According to DFT (PBEsol), SbGa2P2As (Imm2) has a calculated band gap of 0.00 eV. According to HSE06@PBE, NbTaLi2O6 (R-3) has a calculated band gap of 4.82 eV. At the MACE-MPA-0 (machine-learned potential) level, Nb6CN2 (P-3m1) shows a shear modulus (Hill average) of 77.18 GPa, a Young's modulus (Hill average) of 209.2 GPa, an elastic constant C11 of 399.4 GPa, an elastic constant C12 of 160.0 GPa, an elastic constant C13 of 172.2 GPa and an elastic constant C33 of 363.4 GPa. At the DFT (r2SCAN) level, Ge3SiO8 (C2/m) (-0.8% strain applied along the [001] axis) shows a lattice constant a of 8.728 Å, a lattice constant b of 5.664 Å, a lattice constant c of 4.327 Å, a density of 5.805 g/cm³, a mean distance to the nearest neighbour of 1.822 Å and a shortest distance from Ge to its first shell of neighbours of 1.853 Å. At the DFT (PBEsol) level, simple cubic Bi (remark: doubtful) shows a density of states within about 0.4 eV of the Fermi level of 0.637 states/eV per atom. At the PET-MAD-S 1.6+D3(BJ) (machine-learned potential) level, Al2Ga3InP6 (R3) shows a volume of 20.9 Å³/atom. At the DFT (PBEsol) level, AlInPSb (R3m) ((0001) biaxial strain, ε = -1%) shows a volume of 26.8 Å³/atom. At the DFT (PBE) level, a sheet of Sb2Se2Te (-3% biaxial strain in its plane) (remark: without LO-TO splitting) shows a highest zone-center phonon frequency of 206 cm-1. At the PBE+D3(BJ) level, VHfS4 (P-6m2) ((0001) biaxial strain, ε = -0.8%) shows a net magnetic moment of 0.13 μB/atom. At the PET-OMat-S (machine-learned potential) level, CrMo2NbN4 (P2/m) (+1.5% strain applied along the [100] axis) shows an energy relative to the unstrained cell of 2.468 meV/atom and a uniaxial stress, positive in tension of 5.247 GPa. According to rev-vdW-DF2, AlFeTi2O6 (Pmm2) has a density of 4.076 g/cm³, a mean distance to the nearest neighbour of 1.850 Å, a lattice constant a of 3.428 Å, a lattice constant b of 6.816 Å, a lattice constant c of 4.787 Å and a mean distance from the Ti site to its 4 nearest neighbours of 1.997 Å. According to DFT (PBEsol), Ga5CoTi (P4/mmm) has a calculated band gap of 0.00 eV. At the LAK level, VWSb2 (P-3m1) shows a density of states at the Fermi level of 1.145 states/eV per atom, a spin polarisation near the Fermi level of -14.54 % and a largest spin moment on one atom of 1.961 μB. According to DFT-LDA, In3Se2S (Cm) (+2% biaxial strain in the (100) plane) (remark: doubtful: the gap is so narrow that the bands may be inverted) has a mean electron effective mass of 0.07 m_e. According to DFT (PBE), SnBi (Fm-3m) has a volume of 32.3 Å³/atom. According to DFT (PBEsol), Co3ZrB2 (P6/mmm) (uniaxially strained by +2% along [11-20], zero transverse strain) has a mean distance to the nearest neighbour of 2.172 Å, a shortest distance from B to its first shell of neighbours of 2.046 Å and a longest distance from B to its first shell of neighbours of 2.058 Å. At the r2SCAN+rVV10 level, WZ InP shows a bulk modulus of 71 GPa. In the lab, InP (cubic, F-43m) shows a bulk modulus of 71 GPa. At the MS2 level, Pr2O3 (P-3m1) (uniaxially strained by +1% along [0001], zero transverse strain) shows a largest spin moment on one atom of 1.887 μB. At the DFT (PBEsol) level, ZrSiS (P4/nmm) (+1.6% biaxial (110) strain at constant perpendicular cell length) shows a calculated band gap of 0.00 eV. Experimentally, unstrained ZrSiS (tetragonal layered, P4/nmm) has a band gap of 0 eV (metallic, no gap). According to DFT (PBEsol), MnS (I-4m2) has a net magnetic moment of 0.00 μB/atom. At the DFT (PBE) level, Ag2Cl3 (R-3c) (keeping the Ag2Br3 lattice) shows a calculated band gap of 0.00 eV. At the DFT (r2SCAN) level, MgCd3O4 (Amm2) shows a formation energy of -1.57 eV/atom. At the DFT (PBE) level, TaAlBa2O6 (P4/mmm) (under +3.6% shear between [100] and [001]) shows an energy relative to the unstrained cell of 6.300 meV/atom and a shear stress of 4.263 GPa. At the DFT (PBE) level, ZrHfO4 (P-4m2) ((001) biaxial strain, ε = +1%) shows an energy relative to the unstrained cell of 3.554 meV/atom and a mean in-plane stress, positive in tension of 5.303 GPa.